With r²SCAN+D3(BJ), we obtain for C10H6O6 in C2/c (P = 1.5 GPa) a volume of 9.0 Å³/atom. In the lab, C10H6O6 (C2/c) at ambient pressure shows a volume of 10.47 Å³/atom (296 K, diffraction).
With r2SCAN, we obtain for ScTiPd6 in P4/mmm (ε_biax = +2% in the (001) plane) a volume of 15.5 Å³/atom.
Calculations on Ni12AlP3 in P4/mmm (P = 12 GPa) with r²SCAN+rVV10 yield a volume of 9.9 Å³/atom.
With HSE06, we obtain for tetragonal diplatinum silicide (ε_biax = +2.4% in the (100) plane) a volume of 15.6 Å³/atom. Measurements on unstrained Pt2Si (I4/mmm) find a volume of 15.49 Å³/atom (diffraction).
With PET-MAD-S 1.6 (machine-learned potential), we obtain for Sr2Pd4As3Pb in P-4m2 a volume of 21.0 Å³/atom.
With PBEsol, we obtain for fcc metallic rhodium (ε_biax = -2% in the (110) plane) a volume of 13.2 Å³/atom. As measured, unstrained Rh (Fm-3m) has a volume of 13.75 Å³/atom (diffraction).
With N12, we obtain for SiCoGe in Pnma (uniaxial [010] strain of -1%) a volume of 13.3 Å³/atom.
Calculations on HfFe4Pd in F-43m with PET-OMat-S (machine-learned potential) yield a volume of 13.5 Å³/atom.